Calculated properties

LAK gives WPt₄ (I4/m) a density of states within about 0.4 eV of the Fermi energy of 0.782 states/eV per atom.
PET-OMat-S (machine-learned potential) predicts that InGa₄Al₂As₇ (R3m) has an average volume per atom of 25 Å^3/atom.
DD-r²SCANH predicts that ZrTiGe₂O₈ (Immm) (pressure: 5 GPa) has a calculated E_g of 3.9 eV.
DFT (r2SCAN) gives Sn2Pb2STe2Se (Pm) an electron effective mass m* of 0.22 m_e.
DFT-PBEsol gives Ti₂NbCu₃ (P6̄m2) (remark: without LO-TO splitting) a highest phonon wavenumber at q = 0 (without LO–TO splitting) of 251 cm^-1.
DFT (r2SCAN) gives YAl₂S₃ (P3̄m1) an elastic constant C33 of 144.6 GPa, an elastic constant C44 of 62.29 GPa, a ν_H of 0.218, an aggregate compressional wave velocity V_P of 6.615 km s⁻¹, a shear sound speed (polycrystalline) of 3.971 km s⁻¹ and an elastic-constant Debye temperature T_D of 500.3 K.
BEEF-vdW gives NbPt3 (Pm-3m) (+0.5% biaxial strain in the (001) plane) an average volume per atom of 16 Å^3/atom. As measured, unstrained NbPt3 (P21/m) has a volume of 15.35 Å³/atom (diffraction).
DFT (LDA) predicts that SnZnS₂ (R3̄m) has a heat of formation of -0.5 eV/atom.
GAM predicts that KAg₃SnSe₄ (P4̄3m) has an elastic constant C44 of 1.63 GPa, a ν_H of 0.428, an aggregate compressional wave velocity V_P of 2.141 km s⁻¹, a shear sound speed (polycrystalline) of 0.759 km s⁻¹ and an elastic-constant Debye temperature T_D of 77.96 K.
hybrid DFT (HSE06) gives LaAgCdSb₂ (P3m1) (remark: without LO-TO splitting) a highest phonon wavenumber at q = 0 (without LO–TO splitting) of 141 cm^-1.
HISS+SOC gives TiAl₂Si (I4/mmm) an average volume per atom of 15 Å^3/atom.
M06-SX predicts that Cd₃Zn₃S₂Se₄ (P3m1) (-1.6% [11̄00] uniaxial strain) has a calculated E_g^dir of 1.824 eV.
HISS gives ScMoCr4 (F-43m) a K_0 of 248 GPa.
DFT (r2SCAN) gives SrPb4S5 (Immm) a mean clamped-ion dielectric constant of 10.62 and a static refractive index n(0) averaged over directions of 3.258.
DFT-PBEsol gives BaYTe2 (P4/mmm) an elastic constant C13 of 7.57 GPa, an elastic constant C33 of 128.1 GPa, an elastic constant C44 of 13.18 GPa, a directionally averaged bare plasma frequency of 3.843 eV, a basal-plane Drude plasma energy ħω_p of 3.854 eV and an intraband plasma frequency ω_p (E ∥ c) of 3.821 eV.
optB88-vdW predicts that Ir₂Ga₃ (P3̄m1) has an average volume per atom of 16 Å^3/atom.